Compound & Space group & System & experiment & Method & Remark & Result \\
\hline
LaNaS2 & R-3m, no. 166 & - & - & DSH & - & theoretical bandgap 4.07 eV \\
Co2Mo & Immm, no. 71 & under biaxial strain of +3% in the (001) plane, other dimensions fixed & - & PBEsol & - & lowest optical-branch frequency at the BZ center (negative for an imaginary mode) 128.4 1/cm \\
NbNi2 & Cmcm & - & - & r2SCAN+rVV10 & - & heat of formation -0.23 eV per atom \\
BrCl3CsCu2Tl & P1, no. 1 & - & - & HSE06 & doubtful: it relaxed to a cell whose proportions differ from the given one's by over 8% & mean atomic volume 34.4 Å^3/atom \\
InMgNiRh & Pmmm, no. 47 & - & - & WC & doubtful: it includes the strain energy of another functional's geometry & energy of mixing ΔE_mix (reference states: RhNiMg2 and RhNiIn2, both in space group P4/mmm) -85.70 meV atom⁻¹ \\
InIrLi2 & F-43m, no. 216 & - & InIrLi2 (Fm-3m): volume 17.01 Å³/atom (diffraction) & LDA & - & mean atomic volume 14.8 Å^3/atom \\
MnO6Sr2Zr & Fm-3m, no. 225 & - & - & vdW-DF & not the ground state & largest on-site spin moment 2.648 μB \\
GeNi2Sc2 & Immm, no. 71 & (010) plane strained biaxially by +1% & - & PBEsol & - & mean atomic volume 15.5 Å^3/atom \\
FePt4 & I4/m, no. 87 & - & - & HSE06 & - & C13 203.8 GPa; C33 273.9 GPa; C44 86.26 GPa; largest on-site spin moment 3.745 μB; Poisson's ratio (Voigt–Reuss–Hill average) 0.377; longitudinal sound speed in the polycrystalline material 4.159 km s⁻¹ \\
SnTi3 & Pm-3m, no. 221 & +0.5% uniaxial deformation along [111] & - & rSCAN & - & density of electronic states g(E) within roughly 0.2 eV on either side of the Fermi level 1.239 states/eV per atom \\
Ir3Ni & P-6m2, no. 187 & - & - & HSE06 & - & theoretical bandgap 0.00 eV \\
AlAs2Na3 & Ibam, no. 72 & - & - & PET-OMAD-S+D3(BJ) (machine-learned potential) & doubtful: it relaxed to a cell whose proportions differ from the given one's by over 8% & heat of formation -0.49 eV per atom \\
Cs2F6InLi & P-3m1, no. 164 & - & - & PET-MAD-S 1.6 (machine-learned potential) & - & lowest optical-branch frequency at the BZ center (negative for an imaginary mode) 44.05 1/cm \\
CGePb2 & P-4m2, no. 115 & - & - & PET-OMat-S (machine-learned potential) & without LO-TO splitting & top zone-centre optical mode 419 1/cm \\
C3Mg2N6Zn & C2/m, no. 12 & at 16 GPa & - & r2SCAN & - & longest N–X distance (X = first-shell neighbor) 1.213 angstrom; relative volume variation -13.40 % \\
Bi2CaO6Sn & R3, no. 146 & - & - & r2SCAN & without LO-TO splitting & top zone-centre optical mode 622 1/cm \\
Sc6Pt4AlGa & C2/m & - & - & SOGGA & - & density of electronic states g(E) within roughly 0.4 eV on either side of the Fermi level 0.586 states/eV per atom; energy of mixing ΔE_mix (reference states: Sc3Pt2Al and Sc3Pt2Ga, both in space group Immm) 0.914 meV atom⁻¹ \\
Ag9Au & P4/mmm & - & - & PBEsol & without LO-TO splitting & top zone-centre optical mode 174 1/cm \\
HfO4Zr & P-4m2, no. 115 & - & - & r2SCAN & - & lowest optical-branch frequency at the BZ center (negative for an imaginary mode) 81.60 1/cm \\
AlO3Y & Pmc21, no. 26 & - & AlO3Y (orthorhombic distorted perovskite (Pbnm), Pnma): electronic permittivity 3.677 (single crystal, along a, 300 K, spectroscopic ellipsometry); AlO3Y (orthorhombic, Pnma): thermal conductivity 11 W/(m K); AlO3Y (perovskite): refractive index 1.94 (emission peak 347 nm) & PBEsol & - & lowest optical-branch frequency at the BZ center (negative for an imaginary mode) 118.1 1/cm; average electronic part of the relative permittivity 4.016; Tr(κL)/3 at room temperature 9.069 W m⁻¹ K⁻¹; Tr(κL)/3 at room temperature with zero isotopic mass variance 9.072 W m⁻¹ K⁻¹; zero-frequency electronic refractive index (directional average) 2.004 \\
MoPdZr2 & Fm-3m, no. 225 & - & - & PBEsol & - & intraband plasma frequency ωp (isotropic average) 3.742 eV; directionally averaged resistivity–mean free path product 17.04 10⁻¹⁶ Ω m²; Poisson's ratio (Voigt–Reuss–Hill average) 0.323; longitudinal sound speed in the polycrystalline material 5.316 km s⁻¹; aggregate shear-wave velocity VS 2.716 km s⁻¹; Debye temperature ΘD from the average sound velocity 346.8 K \\
Cu7Ti & Fm-3m, no. 225 & same cell size and shape as TiIr7 & - & r2SCAN+rVV10 & - & density of electronic states g(E) within roughly 0.2 eV on either side of the Fermi level 0.783 states/eV per atom; near-EF spin polarization 46.72 % \\
LiLuS2 & I41/amd, no. 141 & - & - & LDA (VWN) & - & theoretical bandgap 1.76 eV \\
BiO2Sr2 & I4/mmm, no. 139 & - & - & HSE06 & - & heat of formation -1.51 eV per atom \\
Ar & Pm-3n, no. 223 & at 1.5 GPa & - & r2SCAN+D3(BJ) & - & mean atomic volume 31.0 Å^3/atom \\
AlNb6Sb & Pm-3, no. 200 & - & - & r2SCAN+D3(BJ)+SOC & - & mean atomic volume 17.6 Å^3/atom \\
Ta5Pd & Cmmm & - & - & PBEsol & - & mean atomic volume 17.1 Å^3/atom \\
SrZn2AlGe & Fmm2 & - & - & HSE06 & - & density of electronic states g(E) within roughly 0.4 eV on either side of the Fermi level 0.196 states/eV per atom; highest Γ-point phonon frequency of the simulation cell 322.9 1/cm \\
Ga2PSb & R3m, no. 160 & same cell size and shape as In2PSb & - & r2SCAN & without LO-TO splitting & top zone-centre optical mode 281 1/cm \\
pseudocubic CdIn2Se4 & - & - & band gap 1.55 eV (α, indirect, photoconductivity) & r2SCAN & - & theoretical bandgap 1.35 eV \\
ZrCoGe2 & P4/nmm & - & - & HSE06 & - & theoretical bandgap 0.00 eV \\
CN3Ta2V2 & P3m1, no. 156 & - & - & PBEsol+DMFT & - & largest screened d-shell local moment in the paramagnetic phase 0.213 μB; largest instantaneous d-shell magnetic moment 1.720 μB; quasiparticle mass renormalization 1.185 \\